First-principles data

Formula, Symmetry, Case, Functional, Remark, Calculated smallest valence-to-conduction band gap at the same k-point [eV], observed
Pb7S3SeTe3, "R3m, #160", "-4.5% biaxial strain in the (10-10) plane, other dimensions held", r2SCAN, -, 0.240, -
Sr2MgH6, "P-3m1, #164", -1% uniaxial strain along [11-20], r2SCAN, -, 3.733, -
BaCdAsF, P4/nmm, -, HSEsol, -, 1.611, -
MgZn6Te7, R3m, "+2.25% biaxial strain in the (11-20) plane, other dimensions held", HSE06, -, 1.984, -
Cu3AuS2, R32, +4.5% uniaxial strain along [0001], HSE06, -, 1.929, -
Ca2BaI6, "P-31m, #162", at 1 GPa, HSE06, -, 4.743, -
BaTiSe3, "P3m1, #156", -, PBE0, -, 1.982, BaTiSe3 (P31c): band gap 0.2 eV (lowest absorption edge in polarised infrared transmission)
Cs3NaTe4, Immm, "+1.6% uniaxial strain along [001], other dimensions held", vdW-DF-cx, -, 0.703, -
TiSnPtS6, "P3m1, #156", -1.6% biaxial strain in the (0001) plane, LDA, -, 0.465, -
C5H4N2O2, P21/m, -, HSE06+D3, -, 4.429, -
C16H4Cl4N4, "P-1, #2", +1% biaxial strain in the (001) plane, PBE0, -, 3.039, -
In3GaAl4SbAs7, Pm, "+3.6% biaxial strain in the (100) plane, other dimensions held", r²SCAN0, -, 1.405, -
ordered Hg0.5Cd0.5Se, "P3m1, #156", -, HSE06, -, 0.473, -
Cd5HgS3TeSe2, "Cm, #8", -, GW (G0W0 from r²SCAN), -, 1.120, -
Lu6MoO12, R-3, on the lattice of Sc6MoO12, PBEsol, -, 1.753, -
BaSrAgP, "F-43m, #216", -, HSE06, doubtful, 0.983, -